Simulation summary

At the PET-MAD-S 1.6 (machine-learned potential) level, Zr3TiN2 [Pm] (-2.4% biaxial strain in the (010) plane) shows an energy relative to the unstrained structure of 19.39 meV per atom and a ⟨σ∥⟩ (tension positive) of -8.852 GPa.

According to DFT-PBE, SrHg2CO [P3m1] has an average DOS within approximately ±0.2 eV of the Fermi level of 0.234 states/eV per atom.

According to DFT-HSE06, langasite-type Sr3Ga3Si2TaO14 has a theoretical energy gap of 5.84 eV.

At the DFT-r2SCAN level, disodium triselenide (Na2Se3) [Cmc21] shows a theoretical energy gap of 0.77 eV.

At the DFT-PBE level, V2PAsS6 [Cm] shows a net spin moment of 0.40 μ_B/atom.

In experiments on unstrained WO3 (P21/c), the volume is 13.24 Å³/atom (diffraction). At the CHGNet 0.3.0 (machine-learned potential) level, cubic tungstia ((110) plane strained biaxially by +2%) shows a cell volume per atom of 14.8 A^3/atom.

According to HSE03, a freestanding sheet of CuAlI4 (in-plane strain: +1%, biaxial) has a theoretical energy gap of 1.43 eV.

At the DFT (LDA) level, In5GaN6 [P31m] (ε = +3% along [1-100], all other strain components zero) shows a theoretical energy gap of 0.00 eV.

At the PBE+D3(BJ) level, Au3In4Sn [P4mm] shows a mass density of 11.06 g/cc, a mean nearest-neighbour (NN) spacing of 2.988 angstrom, an a-axis length of 3.270 angstrom, a lattice constant c of 16.41 angstrom and a d_avg (Au site to first-shell neighbours) of 3.122 angstrom.

At the HSE06@PBE level, Cd8S5Se3 [Pm] (under uniaxial strain of +0.5% in the [001] direction) shows a theoretical minimum direct energy gap of 1.761 eV.

At the optB88-vdW level, W4Se7Te [P3m1] ((0001) plane strained biaxially by +2%) shows a theoretical energy gap of 0.50 eV.

At the DFT-PBE level, Ni4AgCuSn2 [R-3m] shows a cell volume per atom of 14.2 A^3/atom.